[PET-OMat-S (machine-learned potential)] Pb3SeTe2 (P-6m2): VRH shear modulus G = 13.90 GPa, Young's modulus E in the Hill approximation = 37.36 GPa, C11 = 50.50 GPa, C12 = 32.70 GPa, C13 = 31.91 GPa, C33 = 66.82 GPa
[r2SCAN+D3(BJ)] MoReS2Se2 (P-6m2), ε_biax = +1.5% in the (0001) plane, all other strains zero: mean distance to the closest neighbouring atom = 2.468 Å, minimum distance from S to its nearest neighbors = 2.420 Å, longest S bond length in the first coordination shell = 2.420 Å
[EAM (force field)] B2 FeTi: VRH shear modulus G = 55.60 GPa, Young's modulus E in the Hill approximation = 147.4 GPa, C11 = 175.2 GPa, C12 = 124.0 GPa, C44 = 92.83 GPa, ν_H = 0.326; vs experiment: C11 310 GPa (B2 (CsCl type), ultrasonic resonance and velocity), C12 86 GPa (B2 (CsCl type), ultrasonic resonance and velocity), C44 74.9 GPa (B2 (CsCl type), ultrasonic resonance and velocity)
[GGA-PBEsol] Al2PBi (R3m): V/N = 25.7 Å³/atom
[r²SCAN] Ti3VSi2Ge2 (Pmmm) (remark: doubtful: the average over energy may be far from the value at the Fermi level itself, and can even change the other way): DOS within ~0.2 eV of E_F = 0.585 states/eV per atom
[GGA-PBE] rock-salt CaO (Fm-3m): unit-cell edge length a = 4.839 Å, crystallographic density D_x = 3.287 g/cc, mean distance to the closest neighbouring atom = 2.420 Å; vs experiment: a = 4.81 Å (face-centred cubic), density 3.345 g/cm³ (lime, 299 K, X-ray cell volume)
[PET-OMat-S (machine-learned potential)] Ti2Ta3C3Sn2 (P3m1): wavenumber of the lowest-lying optical phonon at the Brillouin zone centre (negative if imaginary) = -47.85 1/cm
[optB86b-vdW] NbP (I41md): V/N = 16.0 Å³/atom
[PBE+SOC] fcc silver (remark: doubtful): DOS within ~0.2 eV of E_F = 0.257 states/eV per atom
[GGA-PBE] Al3In2GaSe6Te3, 2D sheet: calculated VBM–CBM gap = 0.72 eV
[PW91] fcc copper: DOS within ~0.2 eV of E_F = 0.302 states/eV per atom, average Fermi velocity = 10.98 10⁵ m/s, VRH shear modulus G = 48.74 GPa, Young's modulus E in the Hill approximation = 130.9 GPa, C11 = 172.8 GPa, C12 = 121.5 GPa; vs experiment: shear modulus 46.4 GPa (polycrystal, 293 K, annealed electrolytic copper), Young's modulus 129.8 GPa (298 K, OFHC grade), C11 170 GPa (fcc), C12 122.1 GPa (fcc)
[GGA-PBEsol] Sn2HfGeSi2N8 (Cm), +0.8% uniaxial strain along [001]: calculated minimum vertical band gap = 1.072 eV
[GGA-PBE] Ga7P4Sb3 (Cm), (001) biaxial strain, ε = +1.5%: E_strain = 3.721 meV/atom, average in-plane stress (tensile positive) = 1.680 GPa
[GGA-PBE] K3CO3F (R-3c): V/N = 17.0 Å³/atom; vs experiment: volume 16.27 Å³/atom (diffraction)
[PBE+SOC] MgGePBi (R3m) (remark: doubtful): DOS within ~0.2 eV of E_F = 0.377 states/eV per atom
[GGA-PBE] Bi2SeTe2, sheet, -2% uniaxial strain in its plane, at right angles to a shortest lattice vector: mean distance to the closest neighbouring atom = 3.028 Å, vertical distance between the top and bottom atoms = 7.492 Å, minimum distance from Bi to its nearest neighbors = 2.881 Å, longest Bi bond length in the first coordination shell = 3.275 Å, in-plane transverse strain = 0.601 %
[PBE0] Sn3MgO4 (R3m): calculated VBM–CBM gap = 2.53 eV
[GGA-PBE] cubic perovskite lead metastannate, under 3 GPa: effective mass of electrons = 0.25 m₀
[rigid-ion Morse (force field)] ordered Sn0.5Si0.5O2 (Ima2): V/N = 25.1 Å³/atom
[SevenNet-0 (machine-learned potential)] Sc2InN3 (C2/m), (001) biaxial strain, ε = -1.6%: V/N = 11.7 Å³/atom
[Stillinger-Weber (force field)] ordered W0.5Mo0.5S2, 2D sheet, biaxial strain ε_∥ = -1.5%: E_strain = 5.954 meV/atom, mean in-plane 2D stress (positive = tensile) = -2.347 N/m
[GGA-PBEsol] CdZnO2 (P3m1), -1.5% biaxial strain in the (0001) plane: E_strain = 3.014 meV/atom, average in-plane stress (tensile positive) = -2.195 GPa
[GGA-PBEsol] fluorite hafnium oxide: calculated VBM–CBM gap = 3.63 eV; vs experiment: HfO2 (phase not stated): band gap 6.0 eV (gate oxide)
[LDA] VCuCl2F (P2/m) (remark: not the ground state; doubtful: it includes the strain energy of another functional's geometry): ΔH_f = -1.11 eV/atom